1. TiSiC2 (space group P63mc): PET-OMat-S+D3(BJ) (machine-learned potential) volume per atom 11.6 Å³/atom
2. SnO (space group #31): DFT-LDA volume per atom 17.7 Å³/atom [lab value: SnO (P4/nmm): volume 18.13 Å³/atom (296 K, diffraction)]
3. Fe (space group #139), (100) in-plane biaxial strain of -1%: PET-OMat-S (machine-learned potential) volume per atom 10.2 Å³/atom [lab value: unstrained Fe (Im-3m): volume 11.78 Å³/atom (298 K, diffraction)]
4. FeSe (space group P63/mmc), spins alternating (0001) planes: DFT (PBEsol) volume per atom 13.8 Å³/atom [lab value: FeSe (P63/mmc): volume 17.06 Å³/atom (diffraction)]
5. TaAg (space group #129): SCAN volume per atom 17.4 Å³/atom
6. wurtzite InAs (space group #186): PW91 volume per atom 29.8 Å³/atom [lab value: InAs (F-43m): volume 27.79 Å³/atom (diffraction)]
7. CoPt₃GeSi₃ (space group #6), +0.75% [100] uniaxial strain: PET-OMat-S (machine-learned potential) volume per atom 14.8 Å³/atom
8. BaSrHfSnO6 (space group Pmmm): DFT (PBE) volume per atom 14.4 Å³/atom
9. MgCNi3 (space group Pm-3m): DFT-LDA volume per atom 10.5 Å³/atom
10. RuPt (space group P4/mmm), +1.6% biaxial strain in the (001) plane: DFT (PBEsol) volume per atom 14.3 Å³/atom
11. Pb2SnTiO6 (space group P4/mmm): DFT-LDA volume per atom 12.5 Å³/atom
12. MgSiP₂ (space group #156): DFT (PBE) volume per atom 21.7 Å³/atom [lab value: MgSiP2 (I-42d): volume 20.65 Å³/atom (diffraction)]
13. B2NP (space group Cmm2): PBE+D3(BJ) volume per atom 12.6 Å³/atom
14. SrSi₆N₈ (space group #44): r2SCAN meta-GGA volume per atom 11.7 Å³/atom [lab value: volume 11.64 Å³/atom (diffraction)]
15. Fe3TlS3 (space group P63/m): DFT (PBE) volume per atom 19.1 Å³/atom
16. NbC (space group #194): PET-OMAD-S (machine-learned potential) volume per atom 12.9 Å³/atom [lab value: NbC (Fm-3m): volume 11.16 Å³/atom (diffraction)]